Calculated properties

Formula; Symmetry; Case; Functional; Remark; Volume [Å3/atom]; lab value
wurtzite GaN; P6₃mc, no. 186; (0001) biaxial strain, ε = +3.6%; r2SCAN; -; 12.1; unstrained GaN (P63mc): volume = 11.52 Å³/atom (diffraction)
ZnSnO₂; P4mm, no. 99; -; rev-vdW-DF2; -; 17.3; -
cubic CsCdCl₃; Pm3̄m, no. 221; (001) biaxial strain, ε = -3%; BLYP; -; 31.3; unstrained CsCdCl3 (Pm-3m): volume = 28.12 Å³/atom (diffraction)
LuInGaAlO₆; Cm, no. 8; -; PET-OMAD-S (machine-learned potential); -; 11.3; -
Cd2HgS2Se; P3m1; -; LDA; -; 25.5; -
sphalerite (ZnS); -; (001) biaxial strain, ε = -1%; Stillinger-Weber (force field); -; 19.6; unstrained ZnS (F-43m): volume = 19.78 Å³/atom (diffraction)
PdAg3Sn4; P2/m; -; PET-OMAD-S (machine-learned potential); -; 21.7; -
Sn2N; I41/amd; -; PBE+D3(BJ); -; 18.8; -
CdMgZn₂Te₄; Pmm2, no. 25; uniaxial strain ε = +1.5% along [010]; PBE+D3(BJ); -; 31.7; -
LiPt7; Fm-3m; -; PBEsol; -; 14.5; volume = 14.41 Å³/atom (diffraction)
CaCNBi; R3m; -; PBEsol; -; 23.1; -
CoNi₃GeSi₃; Pm, no. 6; (001) biaxial strain, ε = -1%; GFN1-xTB (tight binding); doubtful: it relaxed to a cell whose proportions differ from the given one's by over 8%; 13.1; -
hexagonal Gd2O3; P-3m1; -3% uniaxial strain along [11-20]; rigid-ion Morse (force field); -; 15.1; unstrained Gd2O3 (Ia-3): volume = 15.70 Å³/atom (diffraction)
HfSnS₄; P3̄m1, no. 164; -; PBE+D3(BJ); -; 22.0; -
CaZnC₂O₆; R3̄, no. 148; -; LDA+U; -; 10.2; -
Sn₃S₂Se₄; P3m1, no. 156; -; PBE+D3(BJ); -; 24.6; -
Pt₄GeSi₃; Pmn2₁, no. 31; -; PBEsol; -; 15.2; -
In₄Ga₂P₃As₃; Cm, no. 8; uniaxial strain ε = +2% along [001]; PET-OMat-S (machine-learned potential); -; 26.2; -
Bi₄O₄Cl₃Br; Amm2, no. 38; (001) biaxial strain, ε = +3%; PBE+D3(BJ); -; 19.5; -
Na₆BiSbO₈; P2, no. 3; (100) biaxial strain, ε = -1.5%; SevenNet-0 (machine-learned potential); -; 12.9; -
Mg₃SnSe₂Te₂; Pmmm, no. 47; -; PET-OMat-S (machine-learned potential); -; 25.7; -
NaBiS2; R-3m; at 1.5 GPa; PET-OMat-S+D3(BJ) (machine-learned potential); -; 22.5; -
In₂AlN₃; P3m1, no. 156; (0001) biaxial strain, ε = -1%; PBE; -; 14.0; -
Na2TaNbSe6; Fm-3m; at 4 GPa; MACE-MPA-0 (machine-learned potential); -; 25.0; -